Simulation summary

| Formula | Symmetry | System | Method | Calculated VBM–CBM gap [eV] | experiment |
|---|---|---|---|---|---|
| TaCu3S2Te2 | Cmm2 | ε_[010] = +3%, uniaxial | PBEsol | 1.10 | - |
| SnPb3Se2S2 | C2/m | - | HSE06 | 0.58 | - |
| AlAuSe2 | P42/m | in the AgAlSe2 lattice | HSE06 | 3.70 | - |
| TiZrGe | P-62m | - | optB88-vdW | 0.00 | - |
| Be3Mg2STe4 | R3m | - | HSEsol | 2.05 | - |
| Ti4MoWC4 | Pm | - | mBEEF | 0.00 | - |
| Rb2SeBr4 | I4/mmm | - | GW (G0W0@PBE) | 3.82 | - |
| Re4S4Te3Se | R3m | - | LDA | 0.00 | - |
| SrPdH2 | R-3m | - | M06-2X | 3.58 | - |
| Au3Sr2Ge | R-3m | +1.5% (0001) biaxial strain, out-of-plane dimension fixed | HISS | 0.00 | - |
| Ruddlesden-Popper strontium orthotitanate | - | +1.5% shear, axes [001] and [110] | DSH | 4.69 | unstrained Sr2TiO4 (Ruddlesden-Popper n=1 layered perovskite, tetragonal, I4/mmm): band gap 3.33 eV (powder, UV-Vis diffuse reflectance) |
| Al4InN5 | R-3m | biaxial ε∥ = -0.8%, (0001) plane | PBEsol | 2.86 | Al0.8In0.2N (alloy, P63mc): band gap 4.24 eV (film, along c, 300 K, spectroscopic ellipsometry) |